In experiments on unstrained Sr2TiO4 (I4/mmm), the band gap is 3.25 eV (powder, photoelectrochemical photocurrent spectrum). Ruddlesden-Popper Sr2TiO4 (space group I4/mmm) (+4.5% shear strain between [100] and [001]) was studied in HISS, where its calculated energy gap equals 4.24 eV.
Within PBEsol, BaCd<sub>2</sub>AuZn (space group No. 107) (remark: without LO-TO splitting) is found to have an ω<sub>max</sub>(Γ) of 161 cm⁻¹.
Within r²SCAN+D3(BJ)-ATM, CsScSe2 (space group C2/c) is found to have a direction-averaged optical dielectric constant of 3.685 and a long-wavelength index of refraction (isotropic average) of 1.920.
Y3Sc2AlN6 (space group Cmmm) was studied in HSE06, where its formation enthalpy equals -1.66 eV/atom.
Within r²SCAN+SOC, Nb<sub>6</sub>Al<sub>2</sub>InC<sub>3</sub> (space group No. 8) is found to have a calculated energy gap of 0.00 eV.
Within r2SCAN, chalcopyrite MgSiP2 (space group I-42d) (remark: without LO-TO splitting) is found to have an ω<sub>max</sub>(Γ) of 481 cm⁻¹.
Within SevenNet-0 (machine-learned potential), Cd<sub>3</sub>BeN<sub>2</sub>O (space group No. 123) is found to have a G<sub>VRH</sub> of 32.96 GPa, a Young's modulus (Voigt–Reuss–Hill average) of 90.45 GPa, an elastic stiffness constant C<sub>11</sub> of 190.9 GPa, an elastic stiffness constant C<sub>12</sub> of 102.1 GPa, an elastic stiffness constant C<sub>13</sub> of 85.54 GPa and an elastic stiffness constant C<sub>33</sub> of 148.2 GPa.
Within WC, Zr<sub>4</sub>Sc<sub>2</sub>C<sub>3</sub> (space group No. 12) (remark: doubtful: it includes the strain energy of another functional's geometry) is found to have a formation enthalpy of -0.64 eV/atom.
LaInSi2 (space group P-3m1) was studied in PBEsol, where its electronic density of states near the Fermi level (within about 0.2 eV) equals 0.290 states/eV per atom, its G<sub>VRH</sub> equals 34.38 GPa, its Young's modulus (Voigt–Reuss–Hill average) equals 89.04 GPa, its elastic stiffness constant C<sub>11</sub> equals 123.6 GPa, its elastic stiffness constant C<sub>12</sub> equals 51.48 GPa and its elastic stiffness constant C<sub>13</sub> equals 50.24 GPa.
V<sub>2</sub>Fe (space group No. 70) was studied in HSE06, where its calculated energy gap equals 0.00 eV.
Within PBEsol, AuPd<sub>2</sub>In (space group No. 123) is found to have a product of resistivity and electron mean free path, averaged over directions of 25.84 10⁻¹⁶ Ω m², a ρ<sub>0λ</sub> within the basal plane of 30.55 10⁻¹⁶ Ω m², a ρ<sub>0λ</sub> along c of 19.75 10⁻¹⁶ Ω m², a Poisson's ratio (Voigt–Reuss–Hill average) of 0.333, a longitudinal sound velocity v<sub>l</sub> (polycrystalline) of 4.334 km/s and a transverse sound velocity v<sub>t</sub> of the polycrystalline aggregate of 2.171 km/s.
Within r2SCAN, Rb<sub>2</sub>GeF<sub>4</sub>Br<sub>2</sub> (space group No. 139) (+0.75% biaxial strain in the (100) plane) is found to have a softest optical mode frequency at q = 0 (negative if unstable) of 33.31 cm⁻¹, a direction-averaged optical dielectric constant of 2.248 and a long-wavelength index of refraction (isotropic average) of 1.500.
Sc<sub>2</sub>Pd<sub>2</sub>PBiO<sub>2</sub> (space group No. 99) was studied in HSE06, where its average volume per atom equals 17.0 A^3/atom.
In the lab, CdO (Fm-3m) shows a volume of 12.95 Å³/atom (diffraction). Within HSE06, CdO (space group P3m1) is found to have an average volume per atom of 16.3 A^3/atom.
Within HSE06, Mg<sub>7</sub>Se<sub>2</sub>Te<sub>5</sub> (space group No. 160) is found to have a calculated energy gap of 2.71 eV.
InAlPAs (space group No. 25) (+0.75% uniaxial strain along [001]) was studied in rMS-RPBEl, where its average volume per atom equals 24.8 A^3/atom.